First-principles data

PET-MAD-S 1.6 (machine-learned potential) run on BGaAl2Sb4 (Cm, monoclinic) finished: lowest zone-center optical phonon frequency (negative if imaginary) = 55.44 cm^-1
PBEsol run on AgCoO2 (silver cobaltite) (R-3m, rhombohedral), +3% shear strain between [0001] and [11-20] (remark: without LO-TO splitting) finished: top zone-centre optical mode = 625 cm^-1
PBE+D3 run on BiSbTe3, ultrathin sheet, +3% biaxial strain in its plane finished: effective mass of electrons = 0.09 m_0
PET-MAD-S 1.6 (machine-learned potential) run on Ga2AlSb3 (P3m1), -1% biaxial strain in the (10-10) plane finished: lowest zone-center optical phonon frequency (negative if imaginary) = 29.12 cm^-1
LDA run on HfTi3O8 (C222, orthorhombic) finished: lattice constant a = 5.360 Å, cell parameter along the b axis = 9.754 Å, unit cell dimension c = 5.366 Å, density = 5.328 g/cm3, mean nearest-neighbour distance = 1.923 Å, minimum distance from Ti to its nearest neighbors = 1.896 Å
PBE run on zinc-blende copper monochloride (F-43m, cubic) finished: Poisson's ratio (Voigt–Reuss–Hill average) = 0.402, longitudinal wave velocity of the polycrystalline aggregate = 3.927 km s⁻¹, speed of sound (shear waves, polycrystal) = 1.593 km s⁻¹, Θ_D (elastic) = 197.4 K [measured: Poisson's ratio = 0.396 (zincblende, Hill average from single-crystal stiffnesses, ultrasonic pulse), longitudinal speed of sound = 3.512 km/s (zincblende, Hill average from single-crystal stiffnesses, ultrasonic pulse), transverse speed of sound = 1.456 km/s (zincblende, Hill average from single-crystal stiffnesses, ultrasonic pulse), Debye temperature = 179 K]
r2SCAN run on Sn2ZrTiO6 (Amm2, orthorhombic), +0.75% biaxial strain in the (001) plane finished: theoretical minimum direct band gap = 2.254 eV
MACE-MPA-0 (machine-learned potential) run on MnCoPdNi (Pmm2, orthorhombic), +2.25% biaxial strain in the (100) plane finished: strain energy E_s = 12.87 meV/atom, mean in-plane normal stress in the tension-positive convention = 6.946 GPa
PBEsol run on Zr6FeTeS (P-6, hexagonal) finished: V/N = 19.1 Å3/atom
PBEsol run on Cs2Ag2TiSe4 (P42/mcm, tetragonal) finished: elastic stiffness c13 = 16.43 GPa, elastic stiffness c33 = 35.66 GPa, elastic stiffness c44 = 12.74 GPa, Poisson's ratio (Voigt–Reuss–Hill average) = 0.273, longitudinal wave velocity of the polycrystalline aggregate = 2.889 km s⁻¹, speed of sound (shear waves, polycrystal) = 1.615 km s⁻¹
LAK run on CsCl-type osmium monosilicide finished: V/N = 12.8 Å3/atom [measured: OsSi (P213): volume = 13.22 Å³/atom (diffraction)]
CHGNet 0.3.0 (machine-learned potential) run on V2GaN (P63/mmc), -1% uniaxial strain along [0001] finished: strain energy E_s = 0.517 meV/atom, axial stress under uniaxial loading (tensile positive) = -1.325 GPa